DFT results

Calculations on the (110) surface of Mg4Rh5Zn [P4/mmm] (6.5 Å film) with PET-OMAD-S (machine-learned potential) yield an E_surf of 1.7 J/m2.
With HSE12, we obtain for a two-dimensional crystal of rhombohedral InAlTe3 [R3m] (1-layer) a theoretical VBM–CBM gap of 0.0 eV.
Calculations on Hf5MnFe4 [P4/mmm] with TM (remark: doubtful) yield a spin polarisation in the vicinity of the Fermi level of -35.50 % and a maximum local spin moment of 0.414 μB.
Calculations on tetragonal Ru4Zn2GaGe [P4/mmm] with MS-B86bl yield an average DOS within approximately ±0.4 eV of the Fermi level of 0.990 states/eV per atom.
Calculations on a substitutional Ni impurity at the Al site (NiAl) in CaTi2O4-type MgAl2O4 (1 out of 20) with TM (remark: doubtful: it includes the strain energy of another functional's geometry) yield a substitution energy of 5.7 eV.
With DFT-HSE06, we obtain for the (010) surface of monoclinic CuHg2InSe4 [Cm] (d_slab = 10.5 Å) a theoretical VBM–CBM gap of 1.2 eV.
With DFT-r2SCAN, we obtain for the (100) surface of orthorhombic SrMg2O3 [Immm] (d_slab = 6.7 Å) a theoretical VBM–CBM gap of 2.8 eV.
In the lab, In2O3 (R-3c) shows a volume of 12.61 Å³/atom (diffraction). Calculations on corundum-type In2O3 with WC yield a mean atomic volume of 13 Å³ per atom.
Calculations on the (110) surface of monoclinic Ga2Si2O7 [C2/m] (d_slab = 14.5 Å) with TM yield a CBM depth below vacuum of 4.6 eV.
With PET-OMat-S (machine-learned potential), we obtain for a substitutional Sn impurity at the In site (SnIn) (next to 2 As and 2 P) in triclinic In2Ga5P6As [P1] (1 out of 4) a substitution energy of 0.6 eV.
With PET-OMAD-S (machine-learned potential), we obtain for the (100) surface of BaAu2GaAl [I-4m2] (6.7 Å film) an E_surf of 0.8 J/m2.
With DFT-r2SCAN, we obtain for a substitutional Si impurity at the As site (SiAs) in hexagonal Sr5As3 [P63/mcm] (1 out of 12) an average DOS within approximately ±0.4 eV of the Fermi level of 0.240 states/eV per atom.